Calculated properties

- cubic germanium monotelluride: DFT (PBEsol) K_0 57 GPa; vs measured: GeTe (R3m): bulk modulus = 36.7 GPa (resonant ultrasound spectroscopy at room temperature)